Computed values

(221)-oriented SnBeNb6 surface in #200
functional: r²SCAN
surface energy: 1.90 J/m²

Y2ZrGeSe6 in P21/c, no spin
functional: r2SCAN+rVV10
theoretical least direct gap: 1.05 eV

Nb3U in #166
functional: r²SCAN
net magnetic moment: 0.12 μB per atom

Ta2Se5 in #6
functional: r2SCAN+rVV10
largest atomic moment: 0.41 μB
magnetisation: 0.00 T
size of the spin polarisation at Fermi level: 15 %
lead of parallel spins over the best other order: -27 meV per magnetic atom

Re8Ca4SrBa3O24 in #6
functional: HSE
volume: 17.8 Å³ per atom

CuYTe2 in #166
functional: r2SCAN+rVV10
volume: 26.3 Å³ per atom

ordered Sc0.75Al0.25N in #31
functional: r²SCAN
net magnetic moment: 0.00 μB per atom

hohmannite (Fe2O(SO4)2·8H2O) in #2
functional: r2SCAN+U+rVV10
density: 2.35 g/cm³
energy above competing phases: 4 meV/atom
experimental value: density = 2.28 g/cm³ (hohmannite, X-ray cell)

Ga3SiB2O8(BO3) in P1, no spin
functional: r²SCAN
formation energy: -2.38 eV per atom

aluminium phosphate in #6
functional: r²SCAN
theoretical least direct gap: 5.88 eV

GaZrSi2 in #2
functional: r²SCAN
volume: 17.2 Å³ per atom

Ba2In2SnN4 in P4/mmm
functional: r²SCAN
formation energy: -0.34 eV per atom

SbO(PO4) in C2/c
functional: the RPA on formation and cohesion (on r2SCAN's orbitals)
formation energy by the RPA: -1.91 eV per atom
cohesive energy by the RPA: 4.54 eV per atom

Mg3Sb2 in Ia-3
functional: r2SCANh
volume: 29.4 Å³ per atom
experimental value: Mg3Sb2 (P-3m1): volume = 26.18 Å³/atom (diffraction)

ordered In0.5Ga0.5O in #38
functional: r2SCAN+rVV10
density: 6.19 g/cm³
energy above competing phases: 53 meV/atom
cohesive energy: 4.53 eV/atom
states at Fermi level: 0.06 per eV per atom

Zr3LaN5 in #63
functional: r²SCAN
density: 6.59 g/cm³
energy above competing phases: -22 meV/atom
cohesive energy: 6.82 eV/atom